Y<sub>2</sub>Ir<sub>3</sub>Zn (space group R-3m) by r2SCAN -> c-axis resistivity–mean free path product 13.38 10⁻¹⁶ Ω m²
Ta<sub>2</sub>VRh (space group P4/mmm) by r2SCAN -> in-plane ρ<sub>0</sub> × λ (⊥ c) 8.079 10⁻¹⁶ Ω m², c-axis resistivity–mean free path product 14.57 10⁻¹⁶ Ω m²
CrPb<sub>3</sub>SeTe<sub>3</sub> (space group R3m) by SevenNet-l3i5 (machine-learned potential) -> G<sub>H</sub> 19.11 GPa, Young's modulus (Voigt–Reuss–Hill average) 49.53 GPa, second-order elastic constant C<sub>11</sub> 62.76 GPa, second-order elastic constant C<sub>12</sub> 24.56 GPa, second-order elastic constant C<sub>13</sub> 33.02 GPa, second-order elastic constant C<sub>33</sub> 56.75 GPa
MgAg<sub>2</sub>GeS<sub>4</sub> (space group I-42m) by HSE06 -> computed minimum direct band gap 2.023 eV
NaAuC<sub>2</sub> (space group P-6m2) by SevenNet-l3i5+D3(BJ) (machine-learned potential) -> V/N 21.1 Å³/atom
Ca<sub>2</sub>LaNbO<sub>6</sub> (space group R3) by HSE06 -> computed minimum direct band gap 5.420 eV
PbCdSn2Se4 (space group C2/m), +3% biaxial strain in the (010) plane by r2SCAN -> V/N 28.1 Å³/atom
Na<sub>2</sub>AgCl<sub>3</sub> (space group Immm), +2% biaxial strain in the (001) plane by PET-OMat-S+D3(BJ) (machine-learned potential) (remark: without LO-TO splitting) -> ω<sub>max</sub>(Γ) 184 1/cm
Cd<sub>2</sub>AlAsN<sub>4</sub> (space group Pmn2<sub>1</sub>) by PBEsol -> V/N 12.8 Å³/atom
ordered LaSe<sub>0.75</sub>S<sub>0.25</sub>At (space group Cm) by rVV10 -> formation energy from the elements -1.84 eV atom⁻¹
PbZn3Te4 (space group R3m), on the lattice of HgZn3Te4 by PBE0-1/3 -> computed E<sub>g</sub> 2.29 eV
ordered Cd<sub>0.125</sub>Zn<sub>0.875</sub>Se<sub>0.25</sub>Te<sub>0.75</sub> (space group Pmm2), +0.8% biaxial strain in the (010) plane by r2SCAN -> lowest optical-branch frequency at the BZ center (negative for an imaginary mode) 32.67 1/cm, direction-averaged optical dielectric constant 7.575, long-wavelength refractive index n<sub>∞</sub> averaged over polarisation directions 2.752
RbCu4S3 (space group P4/mmm) by PBEsol (remark: without LO-TO splitting) -> ω<sub>max</sub>(Γ) 296 1/cm
GdVO<sub>4</sub> (space group P4/nbm), -3% uniaxial strain along [110], other dimensions held by HSE06 -> lowest optical-branch frequency at the BZ center (negative for an imaginary mode) 107.6 1/cm
Ta3Pd2 (space group I4/mmm) by HSE06 -> lowest optical-branch frequency at the BZ center (negative for an imaginary mode) 102.1 1/cm
SbNO (space group P3<sub>2</sub>) by r2SCAN -> lowest optical-branch frequency at the BZ center (negative for an imaginary mode) 111.5 1/cm
Al5P3As2 (space group R3m) by PBEsol -> second-order elastic constant C<sub>13</sub> 43.10 GPa, second-order elastic constant C<sub>33</sub> 155.8 GPa, second-order elastic constant C<sub>44</sub> 37.97 GPa, Poisson's ratio (Hill) 0.273, Vickers hardness (empirical model) 6.520 GPa, longitudinal acoustic velocity (polycrystalline average) 6.866 km s⁻¹
CdPb<sub>3</sub>Te<sub>4</sub> (space group Pmm2) by HSE06 -> V/N 33.7 Å³/atom
ordered Rb<sub>3</sub>Au<sub>2</sub>Br<sub>0.5</sub>Cl<sub>0.5</sub> (space group I4/mmm) by PBEsol -> computed E<sub>g</sub> 0.79 eV
SrCaHg4 (space group Cm) by r²SCAN-L (remark: doubtful: the reference from which the result counts may be unsound) -> excess enthalpy over a mechanical mixture of Imma CaHg<sub>2</sub> and Imma SrHg<sub>2</sub> 8.614 meV/atom
Hf<sub>2</sub>TiPt<sub>9</sub> (space group P-3m1), -2.25% biaxial strain in the (0001) plane by r2SCAN -> near-Fermi-level density of states (DOS, window half-width ≈ 0.4 eV) 0.401 states/eV per atom, E(ε) − E(0) 26.65 meV/atom, mean biaxial stress (tension positive) -12.72 GPa
YVO<sub>4</sub> (space group Cmcm) by PBEsol -> lowest optical-branch frequency at the BZ center (negative for an imaginary mode) 70.08 1/cm, direction-averaged optical dielectric constant 3.890, long-wavelength refractive index n<sub>∞</sub> averaged over polarisation directions 1.972 [measured: YVO4 (zircon type, I41/amd): refractive index 1.98 (at 589 nm, synthetic)]
K<sub>2</sub>CaI<sub>4</sub> (space group C2/m) by HSE06 -> computed E<sub>g</sub> 4.53 eV
ordered Sn<sub>0.25</sub>Si<sub>0.75</sub>O<sub>2</sub> (space group Pmmm) by B3LYP -> computed E<sub>g</sub> 5.47 eV
ZrCu<sub>2</sub>Ni<sub>2</sub>Ga (space group Imm2), +1% biaxial strain in the (001) plane, other dimensions held by HSE12 -> computed E<sub>g</sub> 0.00 eV
ordered MgGe<sub>0.5</sub>Si<sub>0.5</sub>N<sub>2</sub> (space group I-4) by PET-OMat-S (machine-learned potential) -> B<sub>0</sub> 155 GPa
CaNiSiGe2 (space group I4mm) by PBEsol (remark: without LO-TO splitting) -> ω<sub>max</sub>(Γ) 374 1/cm
Ba<sub>2</sub>CdSeO<sub>6</sub> (space group Fm-3m) by LDA -> V/N 13.0 Å³/atom
Cs<sub>2</sub>PbCl<sub>2</sub>At<sub>2</sub> (space group I4/mmm), at 1.5 GPa by PBEsol -> V/N 40.2 Å³/atom
AlB2-type CrB<sub>2</sub>, +0.75% biaxial strain in the (11-20) plane by PBEsol -> near-Fermi-level density of states (DOS, window half-width ≈ 0.2 eV) 0.860 states/eV per atom, Fermi-surface average of v<sub>F</sub> 2.642 10⁵ m/s, DOS spin polarization near E<sub>F</sub> 57.23 %, maximum local spin moment 0.629 μ_B, E(ε) − E(0) 1.362 meV/atom, mean biaxial stress (tension positive) 3.454 GPa [measured: unstrained CrB2 (hexagonal C32 (AlB2-type), P6/mmm): ordered moment 0.5 μB (single crystal, for Cr, neutron scattering)]
LuTaSe<sub>4</sub> (space group P2/c) by r2SCAN -> lowest optical-branch frequency at the BZ center (negative for an imaginary mode) 51.68 1/cm
LaAg<sub>2</sub>Pt<sub>3</sub> (space group Cmmm) by HSEsol -> near-Fermi-level density of states (DOS, window half-width ≈ 0.2 eV) 0.303 states/eV per atom